PBE0 run on cotunnite-type zirconium oxide finished: calculated lowest direct bandgap = 5.25 eV, calculated density = 6.82 g/cm^3; vs lab value: ZrO2 (monoclinic, P21/c): smallest direct gap = 5.3 eV (electron energy loss spectroscopy); ZrO2 (phase not stated): density = 5.9 g/cm³
DFT-HSE06 run on Ca2NbO6Sc (space group No. 146) finished: calculated lowest direct bandgap = 5.23 eV
DFT-HSE06 run on Mg2P2Zn (space group No. 156) finished: calculated lowest direct bandgap = 2.12 eV, calculated density = 3.18 g/cm^3, energy relative to competing phases = 12 meV per atom
DFT-HSE06 run on In2PSBr (space group P3m1) finished: calculated lowest direct bandgap = 1.24 eV
DFT-HSE06 run on BiCl3 (space group Cmcm) finished: calculated lowest direct bandgap = 3.88 eV
DFT-r2SCAN run on K3Zn2F7 (space group I4/mmm) finished: calculated lowest direct bandgap = 6.32 eV
DFT-HSE06 run on B2BaC2 (space group No. 140) finished: calculated lowest direct bandgap = 0.88 eV
DFT-r2SCAN run on Br3GeIRb2 (space group No. 8) finished: calculated lowest direct bandgap = 1.68 eV
DFT-PBEsol run on CaZrO3 (space group R3c) finished: calculated lowest direct bandgap = 4.53 eV
r2SCAN+rVV10 run on lithium hexafluorophosphate (space group No. 148) finished: calculated lowest direct bandgap = 9.12 eV
DFT-r2SCAN run on BNH2 (space group R3m) finished: calculated lowest direct bandgap = 5.44 eV
DFT-HSE06 run on Li5Nb5O24W3 (space group No. 146) finished: calculated lowest direct bandgap = 4.57 eV, calculated E_gap with SO coupling = 4.42 eV
DFT-r2SCAN run on CuNa2NbS4 (space group No. 111) finished: calculated lowest direct bandgap = 2.41 eV
DFT-HSE06 run on lithium magnesium nitride (space group No. 129) finished: calculated lowest direct bandgap = 3.52 eV; vs lab value: LiMgN (alloy, Fm-3m): band gap = 3.2 eV (photoacoustic spectroscopy)
DFT-HSE06 run on BrClSn (space group No. 62) finished: calculated lowest direct bandgap = 3.72 eV
DFT-HSE06 run on AsLiMn (space group No. 129) finished: calculated lowest direct bandgap = 1.94 eV